## BaFeCoP2 [C2, monoclinic]
r²SCAN results
electronic density of states near the Fermi level (within about 0.4 eV): 0.494 states/eV per atom
energy relative to the I-4m2 ordering: 5.250 meV/atom

## Cr4CP3 [C2, monoclinic]
r²SCAN results
electronic density of states near the Fermi level (within about 0.4 eV): 0.645 states/eV per atom

## Rh2AgGe [Pm-3m]
r²SCAN results
electronic density of states near the Fermi level (within about 0.4 eV): 0.498 states/eV per atom
energy relative to the Fm-3m ordering: -40.32 meV/atom

## VSeS [Pm, monoclinic], collinear AFM, moments changing sign from one (001) plane to the next
r2SCAN+D3(BJ) results
electronic density of states near the Fermi level (within about 0.4 eV): 0.401 states/eV per atom
spin polarization ratio near the Fermi energy: -47.16 %
maximum spin magnetic moment on a single atom: 1.032 Bohr magnetons

## TaTiSn2Se8 [C2/m]
TPSS results
electronic density of states near the Fermi level (within about 0.4 eV): 0.396 states/eV per atom

## Sr2CaIrSe6 [P21/c]
GGA-PBEsol results
electronic density of states near the Fermi level (within about 0.4 eV): 0.398 states/eV per atom

## TaVB4 [Pmma, orthorhombic]
r2SCAN+rVV10 results
electronic density of states near the Fermi level (within about 0.4 eV): 0.380 states/eV per atom

## Ti2SiMoC4 [P3m1], -2% biaxial strain in the (0001) plane
r²SCAN results
electronic density of states near the Fermi level (within about 0.4 eV): 0.348 states/eV per atom
strain energy: 10.69 meV/atom
average of the two in-plane principal stresses (tension taken as positive): -7.075 GPa

## NbMoCo [Cm, monoclinic], I4mm-type ordering
r²SCAN results
electronic density of states near the Fermi level (within about 0.4 eV): 0.893 states/eV per atom

## Ni6Cu5Al [Immm, orthorhombic], under uniaxial strain of -1% in the [010] direction
r²SCAN results
electronic density of states near the Fermi level (within about 0.4 eV): 1.010 states/eV per atom
strain energy: 0.248 meV/atom
σ_uniaxial (tensile > 0): -0.611 GPa

## Cu4O3 [I41/amd], -2.4% biaxial strain in the (110) plane, other dimensions held
GGA-PBEsol results
electronic density of states near the Fermi level (within about 0.4 eV): 0.427 states/eV per atom
spin polarization ratio near the Fermi energy: 3.65 %
maximum spin magnetic moment on a single atom: 0.252 Bohr magnetons
observed: unstrained Cu4O3 (I41/amd): ordered moment = 0.46 μB (single crystal, for Cu, single-crystal neutron diffraction)

## InB2As3 [P63mc, hexagonal]
r²SCAN results
electronic density of states near the Fermi level (within about 0.4 eV): 0.253 states/eV per atom

## Nb4TiC3 [P63/mmc, hexagonal], at 16 GPa
r²SCAN results
electronic density of states near the Fermi level (within about 0.4 eV): 0.609 states/eV per atom

## TaRuW2Mo2 [I4/mmm], on the lattice of TaTiW2Mo2
r2SCAN+D3(BJ)-ATM results
electronic density of states near the Fermi level (within about 0.4 eV): 0.911 states/eV per atom

## Ni2In-type Mn2Sn [P63/mmc, hexagonal], collinear AFM, moments changing sign from one (11-20) plane to the next
vdW-DF-C09 results
electronic density of states near the Fermi level (within about 0.4 eV): 0.984 states/eV per atom
maximum spin magnetic moment on a single atom: 2.913 Bohr magnetons

## Mg4La2AuAg [Amm2, orthorhombic], (010) biaxial strain, ε∥ = +3.6%, ε⊥ = 0
r²SCAN results
electronic density of states near the Fermi level (within about 0.4 eV): 0.658 states/eV per atom
strain energy: 19.86 meV/atom
average of the two in-plane principal stresses (tension taken as positive): 3.279 GPa